Computed values

## (011) SrPd4Si surface in Pnma, #62
r2SCAN results
electron work function: 3.00 eV

## Ag2BeSiTe4 in I-4, #82
HSE06 results
calculated direct band gap: 1.86 eV

## (10-2) La2NiGa surface in P2_1/m, #11, no spin
r2SCAN+rVV10 results
electron work function: 2.96 eV

## Mn2AlSi in I4/mmm
r2SCAN results
volumetric mass density: 5.32 g/cm3
decomposition energy (negative if stable): 33 meV/atom
cohesive energy per atom: 3.99 eV atom⁻¹
DOS(E_F): 0.62 per eV per atom

## VO(SeO3) in P2_1/c, #14
r2SCAN results
bulk modulus B_0: 60 GPa

## YBi(PO4)2 in I-4m2, #119
r2SCAN results
modulus of rigidity (G): 49 GPa
modulus of elasticity: 132 GPa

## Sr2CaF6 in I4/mmm, #139
HSE06 results
calculated direct band gap: 9.19 eV

## CsCl-type NiAl
r2SCAN results
modulus of rigidity (G): 84 GPa
modulus of elasticity: 218 GPa
experiment: shear modulus = 71.5 GPa (B2, 298 K), Young's modulus = 206 GPa (B2)

## realgar (As4S4)
HSE06 results
calculated direct band gap: 2.46 eV

## MoCoB in Pnma, #62
PBEsol results
V/N: 10.0 Å³ per atom
experiment: volume = 10.39 Å³/atom (diffraction)

## PdSe6I2 in P-1, #2
optB86b-vdW results
V/N: 28.0 Å³ per atom

## Ba3SiO5 in I4/mcm, #140
diffusion Monte Carlo on cohesion (with LDA's fixed nodes) results
cohesive energy E_coh from diffusion quantum Monte Carlo: 5.86 eV atom⁻¹

## (010) Mn5Ir surface in Cmmm, #65
r2SCAN results
electron work function: 4.24 eV

## Ni2GaGe in P2_1, #4
r2SCAN+rVV10 results
V/N: 12.2 Å³ per atom

## TmCoSi2 in Cmcm, #63
r2SCAN results
formation enthalpy: -0.75 eV atom⁻¹

## BaSn3S4 in Pm
the RPA on formation and cohesion (on r2SCAN's orbitals) results
RPA atomization energy per atom: 3.81 eV atom⁻¹

## NaSi2N3 in Cmc21
AFQMC on cohesion (with the RPA's size correction) results
auxiliary-field QMC cohesive energy E_coh: 5.414 eV atom⁻¹
correlation fraction of the cohesive energy (E_coh^corr/E_coh): 38 %

## Mn2AlC in P6_3/mmc, #194
r2SCAN results
bulk modulus B_0: 166 GPa

## NbV2O6 in P42/mnm
r2SCAN results
bulk modulus B_0: 239 GPa

## YNiO3 in Pnma, #62, double counting: following, bands: pbesol, kelvin: 600
PBEsol+DMFT at 600 K, paramagnetic results
DMFT spectral gap in the paramagnetic state: 0.9 eV
largest persistent on-site moment along one axis in the paramagnetic DMFT solution: 1.58 Bohr magnetons
largest instantaneous local magnetic moment along one axis from DMFT: 1.74 Bohr magnetons

## (103) TbMn2Ge2 surface in I4/mmm, #139
r2SCAN results
electron work function: 3.93 eV

## Ag2InGaTe2Se2 in C2, #5
r2SCAN results
modulus of rigidity (G): 15 GPa
modulus of elasticity: 41 GPa

## Ti3TaC2 in R-3m, #166
r2SCAN results
volumetric mass density: 7.22 g/cm3
decomposition energy (negative if stable): 62 meV/atom
cohesive energy per atom: 6.90 eV atom⁻¹
DOS(E_F): 0.73 per eV per atom

## (211) murdochite-type Mg6MnO8 surface
r2SCAN results
γ_surf: 2.30 J/m²